Computed values

Formula & Symmetry & System & observed & Theory & Remark & Result \\
\hline
orthorhombic KLuZr$_2$O$_6$ & Pmm2 & - & - & DFT (r2SCAN) & - & density 5.584 g/cm³; mean distance to the nearest neighbour 2.093 Å; lattice constant a 3.604 Å; lattice constant b 7.971 Å; lattice constant c 5.099 Å; mean distance from the Lu site to its 8 nearest neighbours 2.396 Å \\
IrNi3Si8 & R-3m & +2.4% biaxial strain in the (0001) plane & - & GFN1-xTB (tight binding) & - & volume 15.7 Å³ per atom \\
monoclinic Zr$_6$AlSb & C2/m & - & - & SevenNet-l3i5 (machine-learned potential) & - & lowest optical phonon at the zone centre (negative if imaginary) 72.71 cm⁻¹ \\
monoclinic Hf$_3$Ti$_5$N$_8$ & P2/m & - & - & PET-OMat-S (machine-learned potential) & - & bulk modulus 253 GPa \\
monoclinic Cs$_2$Zn$_2$Sb$_2$SeS$_5$ & Cm & - & - & DFT (LDA) & - & density 4.599 g/cm³; mean distance to the nearest neighbour 2.553 Å; lattice constant a 14.82 Å; lattice constant b 3.950 Å; lattice constant c 10.85 Å; β of the conventional cell 92.03 ° \\
triclinic Li$_2$Al$_2$SiGe$_3$O$_{12}$ & P1 & ε_[100] = +1.6%, uniaxial & - & PET-OMat-S (machine-learned potential) & - & energy relative to the unstrained cell 1.382 meV/atom; uniaxial stress, positive in tension 2.552 GPa \\
InGaN2 & R3m & - & - & GFN1-xTB (tight binding) & - & volume 14.9 Å³ per atom \\
Fe3Co2Ni & P4/mmm & - & - & DFT-PBEsol & - & magnetic moment 2.06 μB per atom \\
trigonal InAlAs$_2$ & P3m1 & - & - & DFT-PBEsol & - & hole mass (harmonic mean over directions) 0.134 m_e \\
Co2Ag3Cu & P2/m & +1.5% shear strain between [100] and [010] & - & DFT-PBEsol & - & magnetic moment 0.56 μB per atom \\
MnSO4 & Cmcm & spins alternating (001) planes & - & DFT-PBE & - & magnetic moment 0.00 μB per atom \\
Hg2ZnS2Se & I-4m2 & - & - & DFT-PBE & - & volume 25.8 Å³ per atom \\
trigonal W$_2$Mo$_2$SSe$_7$ & P3m1 & biaxially strained by -1% in the (0001) plane & - & PBE+D3(BJ) & - & electron effective mass 0.52 electron masses \\
cubic Pt & Fm$\bar{3}$m & - & shear modulus = 64.2 GPa (pure, drawn), Young's modulus = 171 GPa (face-centered cubic), C11 = 346.7 GPa (cubic, single crystal), C12 = 250.7 GPa (single crystal, 300 K) & DFT-PBE & - & density of states within about 0.2 eV of the Fermi level 1.878 states/eV per atom; mean Fermi velocity 4.066 10⁵ m/s; shear modulus (Hill average) 56.88 GPa; Young's modulus (Hill average) 158.8 GPa; elastic constant C11 313.1 GPa; elastic constant C12 223.2 GPa \\
2H-SiC & P6$_3$mc & [11$\bar{2}$0] axis strained by -2.25%, remaining dimensions unchanged & - & Tersoff (force field) & - & energy relative to the unstrained cell 8.150 meV/atom; uniaxial stress, positive in tension -11.33 GPa \\
cubic LiDyPd$_4$ & F$\bar{4}$3m & - & - & DFT-PBEsol & - & volume 17.2 Å³ per atom \\
InGaAsSb & P3m1 & - & - & PET-OMat-S (machine-learned potential) & - & formation energy -0.15 eV per atom \\
L10 FePt & P4/mmm & - & - & DFT-PBE & without LO-TO splitting & highest zone-center phonon 226 cm⁻¹ \\
rhombohedral Sn$_3$PtS$_7$Se & R3m & - & - & PW91 & - & hole mass (harmonic mean over directions) 0.918 m_e \\
hexagonal LiAlO$_2$ & P6$_3$/mmc & - & LiAlO2 (P41212): volume = 10.43 Å³/atom (345 K, diffraction) & DFT (r2SCAN) & - & volume 9.7 Å³ per atom \\
TaCrC2 & P-6m2 & at 5 GPa & - & r2SCAN+rVV10 & - & density of states within about 0.2 eV of the Fermi level 0.631 states/eV per atom; mean Fermi velocity 3.703 10⁵ m/s \\
cubic Cr$_3$Ni$_9$Ga$_4$ & Pm$\bar{3}$m & - & - & DFT-PBE & - & formation energy -0.17 eV per atom \\
BaFe2TiO6 & R3 & +2% uniaxial strain along [0001], other dimensions held & - & HSEsol & - & calculated band gap 2.94 eV \\
rhombohedral In$_3$GaH$_{12}$ & R$\bar{3}$m & - & - & SevenNet-0 (machine-learned potential) & - & formation energy 0.22 eV per atom \\
HfZrTaSe$_6$ & - & 2D slab, -0.75% equibiaxial in-plane strain & - & DFT-PBE & - & density of states within about 0.2 eV of the Fermi level 0.303 states/eV per atom \\
hexagonal ZrCl$_3$ & P6$_3$/mcm & ε_[1$\bar{1}$00] = -0.75%, uniaxial & - & PBE+D3(BJ) & doubtful & density of states within about 0.2 eV of the Fermi level 0.385 states/eV per atom \\
cobalt pentlandite (Co$_9$S$_8$) & - & ε_[001] = -3%, uniaxial & unstrained Co9S8 (Fm-3m): volume = 14.39 Å³/atom (diffraction) & DFT (r2SCAN) & - & volume 13.3 Å³ per atom \\
monoclinic Sc$_3$GaN$_4$ & P2$_1$/m & - & - & DFT-PBEsol & - & calculated smallest direct gap 0.456 eV \\
orthorhombic Ta$_2$O$_5$ & Pmmn & ε_[001] = +3%, uniaxial & unstrained Ta2O5 (Pmmm): volume = 12.73 Å³/atom (diffraction) & DFT-PBEsol & - & volume 14.1 Å³ per atom \\
SnSSe & - & 2D slab, in the MoSSe lattice & - & DFT-PBEsol & doubtful & work function 5.38 eV \\
PbZn2Ge2 & I4/mmm & - & - & WC & - & density of states within about 0.2 eV of the Fermi level 0.305 states/eV per atom \\
orthorhombic AgNiAsO$_4$ & Cmcm & - & - & PBE+U & - & lattice constant a 5.555 Å; lattice constant b 9.073 Å; lattice constant c 6.838 Å \\